First-principles data

| Compound | Symmetry | System | Method | Result | observed |
|---|---|---|---|---|---|
| NbNiAl2 | I-4m2 | - | DFT-PBEsol | density of states within about 0.2 eV of the Fermi level 0.857 states/eV per atom; mean Fermi velocity 2.981 10⁵ m/s | - |
| Hf4CN2 | I4/mmm | with the lattice vectors of Nb4CN2 | LAK | density of states within about 0.2 eV of the Fermi level 0.432 states/eV per atom | - |
| body-centered cubic Co | - | - | WC | density of states within about 0.2 eV of the Fermi level 1.413 states/eV per atom; mean Fermi velocity 3.297 10⁵ m/s; spin polarisation near the Fermi level -79.94 %; largest spin moment on one atom 1.732 μB | Co (Im-3m): ordered moment = 1.7 μB (film, for Co) |
| Ba | P63/mmc | - | revTPSS | density of states within about 0.2 eV of the Fermi level 1.757 states/eV per atom | - |
| D022 TaAl3 | I4/mmm | - | DFT (r2SCAN) | density of states within about 0.2 eV of the Fermi level 0.138 states/eV per atom | - |
| CoNiCu | C2 | (010) in-plane biaxial strain of -4.5%, no out-of-plane cell relaxation | DFT-PBEsol | density of states within about 0.2 eV of the Fermi level 1.104 states/eV per atom; spin polarisation near the Fermi level -71.49 %; largest spin moment on one atom 1.508 μB; mean in-plane stress, positive in tension -28.52 GPa | - |
| Ag2In | P63/mmc | - | PW91 | density of states within about 0.2 eV of the Fermi level 0.260 states/eV per atom | - |
| CuFeCoAu | Pmm2 | - | DFT-PBE | density of states within about 0.2 eV of the Fermi level 0.605 states/eV per atom; mean Fermi velocity 4.180 10⁵ m/s; spin polarisation near the Fermi level -45.57 %; largest spin moment on one atom 2.856 μB | - |
| HfZrCoP | P21/m | -2.25% uniaxial deformation along [100] | DFT-PBE | density of states within about 0.2 eV of the Fermi level 0.833 states/eV per atom; energy relative to the unstrained cell 6.161 meV/atom; uniaxial stress, positive in tension -5.113 GPa | - |
| ordered Si0.5Ge0.5 | P63/mmc | - | DFT (r2SCAN) | density of states within about 0.2 eV of the Fermi level 0.336 states/eV per atom; mean Fermi velocity 11.83 10⁵ m/s; energy relative to the P3m1 structure 439.5 meV/atom | - |
| Cu2FeSnS4 | I-42m | - | DFT-PBE | density of states within about 0.2 eV of the Fermi level 0.330 states/eV per atom; spin polarisation near the Fermi level -62.41 %; largest spin moment on one atom 3.042 μB | - |
| Ta2Se5 | Cmmm | - | vdW-DF | density of states within about 0.2 eV of the Fermi level 0.699 states/eV per atom | - |
| Sc4GeAlC2 | P-6m2 | -3% uniaxial deformation along [0001] | DFT (r2SCAN) | density of states within about 0.2 eV of the Fermi level 0.357 states/eV per atom | - |
| ordered Si1.5Sn0.5C | P3m1 | ε_biax = +2.4% in the (0001) plane | DFT (r2SCAN) | density of states within about 0.2 eV of the Fermi level 0.035 states/eV per atom; energy relative to the unstrained cell 13.92 meV/atom; mean in-plane stress, positive in tension 5.704 GPa | - |
| Co2Ag | I4/mcm | - | DFT-PBEsol | density of states within about 0.2 eV of the Fermi level 0.976 states/eV per atom; spin polarisation near the Fermi level -66.59 %; largest spin moment on one atom 1.773 μB | - |
| NbVC2 | R-3m | - | DFT-PBE | density of states within about 0.2 eV of the Fermi level 0.442 states/eV per atom; mean Fermi velocity 4.761 10⁵ m/s | - |
| CoAg3 | Pmm2 | +3% uniaxial strain along [100] | PW91 | density of states within about 0.2 eV of the Fermi level 0.991 states/eV per atom; spin polarisation near the Fermi level -74.97 %; largest spin moment on one atom 1.779 μB | - |
| SrHg2Si2 | Imm2 | ε_biax = -1.2% in the (001) plane | DFT-PBEsol | density of states within about 0.2 eV of the Fermi level 0.288 states/eV per atom | - |
| InGaNAs | R3m | - | SCAN | density of states within about 0.2 eV of the Fermi level 0.090 states/eV per atom | - |
| Pt3IrSi4 | Pm | ε_biax = -1.5% in the (001) plane | DFT-PBE | density of states within about 0.2 eV of the Fermi level 0.244 states/eV per atom; energy relative to the unstrained cell 6.843 meV/atom; mean in-plane stress, positive in tension -4.906 GPa | - |
| bcc Mo | - | (001) in-plane biaxial strain of +2.4%, no out-of-plane cell relaxation | DFT-PBEsol | density of states within about 0.2 eV of the Fermi level 0.640 states/eV per atom; mean Fermi velocity 7.597 10⁵ m/s; energy relative to the unstrained cell 34.44 meV/atom; mean in-plane stress, positive in tension 14.17 GPa | - |
| TiTa2NbC4 | R3m | ε_biax = +2% in the (0001) plane | rev-vdW-DF2 | density of states within about 0.2 eV of the Fermi level 0.324 states/eV per atom | - |
| MnVP2 | P-3m1 | - | DFT-PBEsol | density of states within about 0.2 eV of the Fermi level 0.738 states/eV per atom; mean Fermi velocity 2.510 10⁵ m/s; spin polarisation near the Fermi level -2.27 %; largest spin moment on one atom 1.719 μB | - |
| body-centered cubic Ti | - | - | DFT (LDA) | density of states within about 0.2 eV of the Fermi level 2.014 states/eV per atom; mean Fermi velocity 3.317 10⁵ m/s | - |